Computed values

compound; symmetry; functional; result; measured
double perovskite Ba2NiMoO6; Fm-3m; r2SCAN+U; volume per atom 13.1 A^3/atom; volume = 13.03 Å³/atom (diffraction)
copper deposited at 0.001 monolayers per second on the (100) face of copper at 270 K; -; PBE barriers and bonds in kinetic Monte Carlo; "log₁₀(N_isl/cm⁻²) 12.69; share of the seed surface remaining bare after 1 ML of growth 10.2 %"; -